Calculations on AsTe (space group Fm-3m, No. 225) (-1% biaxial strain in the (001) plane) with DFT (LDA) yield a density of states within about 0.2 eV of the Fermi level of 0.498 states/eV per atom, a mean Fermi velocity of 15.33 10⁵ m/s, an energy relative to the unstrained cell of 2.829 meV/atom and a mean in-plane stress, positive in tension of -1.812 GPa. With DFT (r2SCAN), we obtain for ZrCuSiAs (space group P4/nmm) (+2% biaxial strain in the (001) plane) a lattice constant a of 3.724 Å, a lattice constant c of 9.538 Å, a density of 6.473 g/cm³, a mean distance to the nearest neighbour of 2.612 Å, a shortest distance from Cu to its first shell of neighbours of 2.505 Å and a longest distance from Cu to its first shell of neighbours of 2.633 Å. Experimentally, unstrained ZrCuSiAs (ZrCuSiAs type, P4/nmm) has a = 3.674, c = 9.571 Å. With DFT (r2SCAN), we obtain for MoReS4 (space group P-3m1) (at 2 GPa) (remark: doubtful) a density of states within about 0.4 eV of the Fermi level of 0.417 states/eV per atom. Calculations on BrLuPSn (space group R3m, No. 160) with rVV10 yield a volume of 28.0 Å³ per atom. Calculations on R-Nb2O5 (space group C2/m, No. 12) with SevenNet-0 (machine-learned potential) yield a volume of 14.7 Å³ per atom. In the lab, it shows a volume of 14.64 Å³/atom (diffraction). Calculations on Br2CaIK (space group Pmma, No. 51) with MACE-MPA-0 (machine-learned potential) yield a formation energy of -1.93 eV per atom. Calculations on B6TiW2 (space group R-3m, No. 166) with DFT (r2SCAN) (remark: doubtful: it includes the strain energy of another functional's geometry) yield a formation energy of -0.45 eV per atom. Calculations on SSeSn2 (space group R-3m, No. 166) (-1.5% biaxial strain in the (11-20) plane) with DFT (PBEsol) yield an energy relative to the unstrained cell of 3.549 meV/atom and a mean in-plane stress, positive in tension of -1.556 GPa. Calculations on O6TiWYb (space group P4mm, No. 99) (on the lattice of YbSnWO6) with DFT (PBEsol) (remark: doubtful; 4f levels left out) yield a computed band gap of 0.28 eV. With DFT (PBE), we obtain for Sc2InAlO6 (space group Cm) (remark: doubtful: it includes the strain energy of another functional's geometry) a formation energy of -2.83 eV per atom. Calculations on Ni7Ge2Si2 (space group P3m1) with DFT (LDA) yield a density of states within about 0.4 eV of the Fermi level of 0.490 states/eV per atom. Calculations on K4P2Zn (space group C222_1, No. 20) (+4.5% biaxial strain in the (001) plane) with RPBE (remark: doubtful) yield a hole mass (harmonic mean over directions) of 1.533 m_e.